First-principles data

Task: estimate the DFT (r2SCAN) result for orthorhombic Co5IrTi6 (space group #71) (under uniaxial strain of +1% in the [010] direction).
Answer: D(E) averaged from about 0.4 eV below to about 0.4 eV above E_F 0.640 states/eV per atom, spin polarisation near the Fermi level 65.03 %, highest spin moment of any atom 1.473 μB, E_strain 0.886 meV atom⁻¹ and uniaxial stress (+ tensile, − compressive) 2.067 GPa

Task: estimate the DFT (PBEsol) result for monoclinic AsBiCs4O5 (space group #8).
Answer: median energy of optical excitations 7.387 eV

Task: estimate the GW (G₀W₀@HSE06) result for monoclinic AlGeLiO6Si (space group #3) (+1% (010) biaxial strain).
Answer: calculated bandgap energy 7.95 eV

Q: What does AM05 give for scheelite-type CaMoO4 (space group I41/a)?
A: The direction-averaged hole mass m_h (harmonic mean) is 2.162 m_e.

Q: What does r²SCAN+D3(BJ) give for orthorhombic AuCl3Co (space group #36)?
A: The mass per unit volume is 5.286 g cm⁻³, the average distance from each atom to its closest neighbor is 2.279 Å, the length of lattice vector a is 3.616 Å, the cell length b is 20.64 Å, the c lattice constant is 6.098 Å and the mean Au-site bond distance (CN = 5) is 2.792 Å.

Q: What does PET-OMat-S (machine-learned potential) give for tetragonal Mg2Pt4Si3Ta (space group #115)?
A: The ΔH_f is -0.61 eV per atom.

Q: What does hybrid DFT (HSE06) give for Zr2CrHf2Mn (space group Cmcm) (remark: doubtful: it relaxed to a cell whose proportions differ from the given one's by over 8%)?
A: The ΔH_f is 0.56 eV per atom.

Task: estimate the DFT (LDA) result for rhombohedral ordered In0.75Ga0.25Se0.75S0.25 (space group #160).
Answer: direction-averaged hole mass m_h (harmonic mean) 0.132 m_e

Q: What does r²SCAN+rVV10 give for trigonal Bi2Se3 (space group #159) (-1% (10-10) biaxial strain)?
A: The calculated bandgap energy is 0.85 eV.
Experimentally, unstrained Bi2Se3 (rhombohedral, R-3m) has a band gap of 0.3 eV (single crystal).

Q: What does G0W0+BSE give for NiAs-type BaO (-2.4% (11-20) biaxial strain)?
A: The power reflection coefficient at 589 nm is 14.38 % and the refractive index at a wavelength of 589 nm is 2.222.
In experiments on unstrained BaO (rock-salt, Fm-3m), the refractive index is 1.98 (at 589 nm).

Task: estimate the DFT (LDA) result for rhombohedral AuCu2Sc4Zn (space group #166).
Answer: ΔH_f -0.43 eV per atom

Q: What does hybrid DFT (HSE06) give for L12 Cu3Pt (under uniaxial strain of +1.5% in the [110] direction) (remark: doubtful)?
A: The average electron speed at the Fermi level is 8.299 10⁵ m/s.

Q: What does SevenNet-0 (machine-learned potential) give for orthorhombic CuLu2N3 (space group #71) (remark: without LO-TO splitting)?
A: The maximum zone-center phonon frequency (no LO-TO splitting) is 715 cm^-1.

Task: estimate the SCAN0 result for monoclinic Hf2O8SiTi (space group #10) (at a pressure of 6 GPa).
Answer: calculated min. direct gap 4.994 eV

Q: What does mBEEF give for monoclinic Cs2GeSnSrTe4 (space group #8)?
A: The conduction-band effective mass is 0.36 m_e.

Task: estimate the PET-OMat-S (machine-learned potential) result for rhombohedral Bi2Cs2K2Zn (space group #166).
Answer: bulk elastic modulus 9 GPa

Q: What does DFT (PBEsol) give for wurtzite SZn?
A: The direction-averaged hole mass m_h (harmonic mean) is 0.438 m_e.
As measured, it has a hole mass of 1.4 m_e (along c, top).

Q: What does DFT (r2SCAN) give for orthorhombic MgPd2Ta (space group #65)?
A: The ΔH_f is -0.42 eV per atom.

Q: What does PET-OMAD-S (machine-learned potential) give for Ge13C (space group Imm2) (remark: without LO-TO splitting)?
A: The maximum zone-center phonon frequency (no LO-TO splitting) is 598 cm^-1.

Q: What does rev-vdW-DF2 give for orthorhombic InSbTe3 (space group #36)?
A: The ΔH_f is -0.18 eV per atom.

Task: estimate the PET-OMat-S (machine-learned potential) result for orthorhombic MgReS4 (space group #65).
Answer: average volume per atom 20.6 Å³ per atom

Task: estimate the DFT (r2SCAN) result for La2Lu2SiGeO (space group Cmmm).
Answer: mass per unit volume 7.609 g cm⁻³, average distance from each atom to its closest neighbor 2.632 Å, length of lattice vector a 6.333 Å, cell length b 16.20 Å and c lattice constant 6.334 Å

Task: estimate the OFR2 result for cubic Co2U (space group #227).
Answer: D(E) averaged from about 0.2 eV below to about 0.2 eV above E_F 1.850 states/eV per atom and highest spin moment of any atom 0.000 μB

Task: estimate the SevenNet-l3i5 (machine-learned potential) result for orthorhombic CuGe4MnSc2 (space group #38).
Answer: lowest optical-branch frequency at the BZ center (negative for an imaginary mode) 39.46 cm^-1

Q: What does DFT (PBEsol) give for rhombohedral CdHLiSe (space group #166) (with the lattice vectors of LiZnSeH)?
A: The conduction-band effective mass is 0.38 m_e.

Task: estimate the DFT (PBEsol) result for orthorhombic CaO4Sc2 (space group #62) (under uniaxial strain of +3% in the [010] direction).
Answer: average volume per atom 11.7 Å³ per atom
In the lab, unstrained CaO4Sc2 (Pnma) shows a volume of 12.20 Å³/atom (diffraction).

Task: estimate the AM05 result for rhombohedral F3O3Tl3W (space group #146).
Answer: calculated min. direct gap 3.822 eV

Task: estimate the PET-MAD-S 1.6 (machine-learned potential) result for In3B3PSb5 (space group Pmm2).
Answer: average volume per atom 21.7 Å³ per atom

Q: What does DFT (PBEsol) give for orthorhombic ordered Sn2.5Si1.5C (space group #44)?
A: The average volume per atom is 22.6 Å³ per atom.

Task: estimate the HSE12 result for rock-salt NSc (+1.5% biaxial strain parallel to (110), zero out-of-plane strain).
Answer: calculated min. direct gap 2.335 eV, E_strain 8.366 meV atom⁻¹ and mean in-plane stress σ_∥ (positive = tensile) 7.887 GPa
When unstrained NSc (rock-salt, Fm-3m) is measured, the smallest direct gap is 2.1 eV.

Task: estimate the DFT (LDA) result for TiVIr6 (space group P-6m2).
Answer: D(E) averaged from about 0.2 eV below to about 0.2 eV above E_F 0.634 states/eV per atom

Q: What does PET-OMat-S (machine-learned potential) give for hexagonal Al3CoTi2 (space group #194)?
A: The Voigt–Reuss–Hill shear modulus is 86.82 GPa, the Young's modulus E in the Hill approximation is 211.3 GPa, the elastic constant C11 is 227.6 GPa, the elastic constant C12 is 57.40 GPa, the elastic constant C13 is 80.97 GPa and the elastic constant C33 is 227.7 GPa.